Computed values

According to r2SCAN+rVV10, Sb2Te3 (antimony telluride) (Pnma) has a mean atomic volume of 33.7 Å³/atom. In experiments on Sb2Te3 (R-3m), the volume is 31.24 Å³/atom (diffraction).
According to r2SCANh, Ba2Ca2Ge2N6Sr (C2/c) has a mean atomic volume of 17.5 Å³/atom.
According to r2SCAN+rVV10, ordered In1.5Al0.5TiSe5 (P1) has a mean atomic volume of 24.6 Å³/atom.
At the r2SCAN meta-GGA level, AlCu3 (C2/m) shows a mean atomic volume of 12.1 Å³/atom.
According to r2SCAN meta-GGA, CHf6N3 (Pm) has a mean atomic volume of 14.1 Å³/atom.
At the r2SCAN meta-GGA level, Y2Ge2O7 (yttrium pyrogermanate) (C2/m) shows a mean atomic volume of 14.1 Å³/atom. When Y2Ge2O7 (P41212) is measured, the volume is 13.02 Å³/atom (diffraction).
At the GGA-PBEsol level, O6Re2Si (P-31m) shows a mean atomic volume of 9.2 Å³/atom.
According to r2SCAN meta-GGA, Co4Fe3Mn2 (I4/mmm) has a mean atomic volume of 11.8 Å³/atom.
According to r2SCAN meta-GGA, layered perovskite BaLa4O15Ti4 has a mean atomic volume of 12.4 Å³/atom.
At the HSE06 hybrid DFT level, CuGe2O5 (Pmma) shows a mean atomic volume of 13.8 Å³/atom.
According to r2SCAN meta-GGA, MnSnSr (P4/nmm) has a mean atomic volume of 28.1 Å³/atom. In the lab, it shows a volume of 28.01 Å³/atom (diffraction).
At the PBE0 level, pseudo-scheelite cesium perrhenate shows a mean atomic volume of 23.0 Å³/atom.
According to r2SCAN+U, Ag2TiO3 (silver titanate) (Cmcm) has a mean atomic volume of 16.1 Å³/atom. When Ag2TiO3 (C2/c) is measured, the volume is 13.18 Å³/atom (diffraction).
At the r2SCAN meta-GGA level, SrIn2O4 (strontium indate) (Cmcm) shows a mean atomic volume of 13.4 Å³/atom. When SrIn2O4 (Pnma) is measured, the volume is 13.10 Å³/atom (diffraction).
According to HSE06+D3, PF3 (phosphorus trifluoride) (R3m) has a mean atomic volume of 18.7 Å³/atom.
At the r2SCAN meta-GGA level, CoIr2Sn3 (Amm2) shows a mean atomic volume of 19.0 Å³/atom.
At the r2SCAN meta-GGA level, Li2CuVSe2S2 (Pmn21) shows a mean atomic volume of 21.0 Å³/atom.
At the r2SCAN+U level, CuF6Os (P-1) shows a mean atomic volume of 12.6 Å³/atom.
According to r2SCAN+rVV10, ZnBeTe2 (P-4m2) has a mean atomic volume of 25.3 Å³/atom.
At the r2SCAN meta-GGA level, Mo6S8Zr (P1) shows a mean atomic volume of 18.5 Å³/atom.
According to r2SCAN meta-GGA, ordered Ga1.5Al0.5O3 (R3) has a mean atomic volume of 9.4 Å³/atom.
According to r2SCAN+rVV10, Ca2CdSb2 (Cmc21) has a mean atomic volume of 29.3 Å³/atom. Experiment gives Ca2CdSb2 (Pnma) a volume of 29.25 Å³/atom (120 K, diffraction).
At the r2SCAN+U level, BiCoMnO5 (Pbam) shows a mean atomic volume of 11.4 Å³/atom.
According to r2SCAN+rVV10, ordered WSe1.5S0.5 (P-6m2) has a mean atomic volume of 20.0 Å³/atom.